DFT results

Within DFT-LDA, the Fe-Co-Ga compound FeCo2Ga (P4/mmm) is found to have a net magnetic moment μ of 1.18 μ_B/atom. When FeCo2Ga (Fm-3m) is measured, the saturation moment per atom is 1.26 μB.
the Mn-Co-Pt-Ni compound MnCo3Pt2Ni2 (P-4m2) was studied in HSE12s, where its theoretical band-gap energy equals 0.00 eV.
Within r2SCAN+rVV10, NiSb4Te7 (P-3m1) is found to have a density of 6.648 g/cm^3, an average nearest-neighbor distance ⟨d_NN⟩ of 2.932 Å, an a of 4.169 Å, a lattice parameter c of 23.87 Å and a mean Ni-site bond distance (CN = 6) of 2.731 Å.
Within r2SCAN-L, Mg3ZnPb2S4Se2 (P1) is found to have a hole eff. mass (directional harmonic avg.) of 1.212 mₑ.
Within SOGGA11, the tungsten cobalt platinum silicide W2CoPt2Si4 (P3m1) is found to have a DOS within ~0.2 eV of E_F of 0.502 states/eV per atom.
Within PET-OMat-S (machine-learned potential), the Ti-Co-Ni-Al compound TiCoNiAl (P4222) is found to have a volume of 12.7 Å³/atom.
hematophanite (Pb4Fe3O8Cl) (at a pressure of 12 GPa) was studied in HSE06 hybrid DFT, where its maximum local spin moment equals 4.140 μ_B. When Pb4Fe3O8Cl (P4/mmm) is measured, the ordered moment is 3.94 μB (for Fe, at 10 K, by neutron diffraction, on a powder).
C16H30Si2 (P-1) (at a pressure of 0.5 GPa) was studied in rVV10, where its frequency of the lowest Γ-point optical mode (negative values denote imaginary frequencies) equals 53.79 cm⁻¹.
Within DFT (PBEsol), the tantalum molybdenum oxide Ta2MoO8 (Cmm2) is found to have a volume of 13.8 Å³/atom.
Within DFT (PBEsol), GaAl7P2As6 (Pm) (-2% biaxial strain in the (100) plane) is found to have a hole eff. mass (directional harmonic avg.) of 0.259 mₑ, an energy difference ΔE with respect to the unstrained lattice of 7.687 meV atom⁻¹ and a half-trace of the in-plane stress tensor (compression negative) of -2.788 GPa.
the scandium tin chloride ScSnCl5 (Immm) was studied in PET-MAD-S 1.6 (machine-learned potential), where its volume equals 30.5 Å³/atom.
Within DSH, Pb2CdO2I2 (C2/m) is found to have a theoretical band-gap energy of 3.48 eV.